Calculated properties

orthorhombic Co3RuB5 (space group Cmcm, no. 63) was studied in r²SCAN (remark: the magnetic order is undecided), where its magnetic moment equals 0.00 μB/atom.

Within anisotropic Eliashberg theory in r²SCAN, hexagonal ScZr2 (space group P63/mmc, no. 194) (spin-orbit: if heavy) is found to have an anisotropic Eliashberg Tc (r2SCAN, with any spin-orbit correction) of 9.9 K.

Within HSE, rhombohedral (NO)F·3HF (space group R3, no. 146) is found to have a computed minimum direct energy gap of 5.62 eV.

The (0 1 1) facet of orthorhombic Be2MoO4 (space group Pnma, no. 62) was studied in r²SCAN, where its surface energy γ equals 0.49 J/m².

Within r²SCAN, monoclinic Li2BeGeS4 (space group Pc, no. 7) (temperature: 300) is found to have a κL along c at room temperature (r2SCAN-BTE) of 11.99 W/m-K.

tetragonal Ta5IrSi2 (space group I4/mcm, no. 140) was studied in r²SCAN, where its ρ equals 14.75 g/cc, its cohesive energy equals 7.59 eV per atom and its density of states at the Fermi energy equals 0.589 per eV per atom.

The (-1 1 1) facet of triclinic CaMn4O5 (space group P-1, no. 2) was studied in r²SCAN+U, where its E_vac − E_VBM equals 3.91 eV.

tetragonal SrGa5Si (space group P4/mmm, no. 123) was studied in r²SCAN, where its magnetic moment equals 0.00 μB/atom.

The (131) surface of ScHf2Ta3C6 (space group C2/m) was studied in r²SCAN, where its E_vac − EF equals 3.56 eV.

trigonal AlSiCN (space group P3m1, no. 156) was studied in r²SCAN+rVV10, where its computed minimum direct energy gap equals 4.76 eV.

Within r²SCAN, orthorhombic Cs2SrO2 (space group Ibam, no. 72) is found to have a formation energy per atom of -1.76 eV per atom.

hexagonal Ni3In2Se (space group P-6m2, no. 187) was studied in r²SCAN+rVV10, where its mean atomic volume equals 16.2 Å3/atom.

Within r²SCAN, from the Fermi surface, cubic WCoSn (space group F-43m, no. 216) is found to have a mean plasma frequency of 2.91 eV.

Within r²SCAN, rhombohedral LiLa2Mg3 (space group R-3m, no. 166) is found to have a logarithmic average phonon frequency ω_log in r2SCAN of 6.8 meV, a defect-free London length λL with the r2SCAN functional of 85 nm, a r2SCAN superconducting coherence length in the clean limit of 135 nm, a relative width of the superconducting gap distribution on the Fermi surface (r2SCAN functional) of 28 % and a λ⟨ω²⟩ of 87 meV².

KTaSe2 (space group P63/mmc) was studied in r²SCAN+rVV10, where its rigidity modulus equals 46 GPa and its Young's modulus of elasticity equals 113 GPa.

Within r²SCAN, orthorhombic TbVB4 (space group Pbam, no. 55) is found to have a mean atomic volume of 10.1 Å3/atom.

chalcopyrite ZnGeP2 (space group I-42d) (start: r²SCAN) was studied in G0W0 from r²SCAN, where its smallest direct energy gap from single-shot GW with r²SCAN orbitals and eigenvalues equals 2.09 eV and its G₀W₀/r²SCAN gap difference Eg(direct) − Eg(fundamental) equals 0.08 eV. In the lab, it shows a smallest direct gap of 2.39 eV (300 K, reflectance spectra).

Within HSE, hexagonal copper(I) sulfide (space group P6122, no. 178) is found to have a mean atomic volume of 17.6 Å3/atom. Measurements on Cu2S (P43212) find a volume of 15.02 Å³/atom (diffraction).

CsLaCd2Te2S2 (space group R-3m) was studied in r²SCAN+rVV10, where its mean atomic volume equals 34.0 Å3/atom.

Within HSE, K2CdSnTeSeS2 (space group Cm) is found to have a formation energy per atom of -0.88 eV per atom.

Within r²SCAN, monoclinic Cr3Al2Ge4 (space group C2, no. 5) is found to have a mean atomic volume of 14.0 Å3/atom.

Within GGA-PBEsol, trigonal ordered Ba0.75Sr0.25Si2 (space group P-3m1, no. 164) is found to have an ω_log of 20.7 meV and a λ⟨ω²⟩ of 243 meV².

Within r²SCAN, from the optical spectrum, cubic Li16Cu5Al11 (space group F-43m, no. 216) is found to have a Drude plasma frequency of 5.96 eV.

cubic V3Cr3Ge2 (space group Ia-3d, no. 230) was studied in r²SCAN, where its formation energy per atom equals -0.22 eV per atom.